Computed values

At the PBE0@PBE level, the (0001) surface of CO2 in P3121 (7.7 Å film) shows an electron affinity χ of 2.6 eV.
At the LDA level, a 2D slab of CdI2-type vanadium(IV) telluride (number of layers: 1) shows a N(E) within ~0.2 eV of E_F of 0.864 states/eV per atom, a degree of spin polarisation around E_F of -12.73 % and a highest spin moment of any atom of 0.250 μB.
At the PBE level, TiWO5 in #31 shows a computed minimum vertical band gap of 1.512 eV.
At the LDA level, a (001) film of PtAs2 (about 11 Å thick, with Bi for the outermost As) shows a vacuum work function of 4.0 eV.
At the MACE-MPA-0 (machine-learned potential) level, the Co3Pd(100) surface in #44 (film thickness 5.1 Å) shows an E_surf of 2.0 J/m2.
According to PBEsol, the L12 Fe3Ni(111) surface in #221 (film thickness 8.0 Å) has a mean nearest-neighbor separation of 2.467 Å, a film thickness measured between the outermost atomic centers of 6.178 Å and a minimum interatomic distance of 2.459 Å.
According to PBEsol, delta-tungsten mononitride has a length of lattice vector a of 2.841 Å, a lattice constant c of 2.880 Å, a mass density of 16.32 g/cm3, a mean nearest-neighbor separation of 2.183 Å and a minimum interatomic distance of 2.183 Å. In experiments on it, a = 2.89, c = 2.83 Å (diffraction) and the density is 15940 kg/m³ (hexagonal).
At the PET-OMAD-S (machine-learned potential) level, Pb incorporated on the Sb sublattice (Pb(Sb)) in Sc6FeSb2 in #189 (1 out of 6) shows an energy of substitution of 1.2 eV.
At the rev-vdW-DF2 level, a neutral H interstitial in wurtzite AlP in P63mc (36-atom cell, Al-rich) (remark: doubtful: it includes the strain energy of another functional's geometry) shows a defect formation enthalpy ΔH_f of 2.1 eV.
According to PBE, a neutral Cu-on-Al antisite (site 5 of 5) in CuAl7 in P2/m (32-atom cell, Cu-rich) (remark: doubtful: it includes the strain energy of another functional's geometry) has a defect formation enthalpy ΔH_f of -0.3 eV.
According to PBEsol, β-Y2Si2O7 in C2/m has a volume per atom of 13 Å3/atom. Experiment gives it a volume of 12.91 Å³/atom (100 K, diffraction).
At the PET-OMat-S (machine-learned potential) level, the body-centered cubic vanadium metal(311) surface (film thickness 5.9 Å) shows an E_surf of 2.6 J/m2. As measured, V (bcc, Im-3m) has a mean surface energy of 2.5 J/m².
According to HSE06@PBE, a 2D slab of BN (boron nitride) in #187 (number of layers: 3) has a computed VBM–CBM gap of 5.8 eV. Experimentally, BN (P-6m2) has an optical gap of 5.83 eV (film, 1 layer, UV-vis absorption).
At the PBE level, the (0001) surface of omega-Zr in P6/mmm (5.2 Å film) (remark: doubtful: it includes the strain energy of another functional's geometry) shows an E_surf of 2.1 J/m2. When Zr (α (hcp), P63/mmc) is measured, the mean surface energy is 1.9 J/m².
At the HSE06 level, ordered Sb2Se1.5Te0.5S in #6 shows a computed VBM–CBM gap of 0.4 eV.
According to PBEsol, a neutral vacant Si site (Va(Si)) (site 13 of 15) in ordered Ge0.0625Si0.9375 in #156 (supercell of 48 atoms) has an average outward movement of the atoms coordinating the defect site of -0.349 Å and a maximum host-atom displacement Δr_max of 0.636 Å.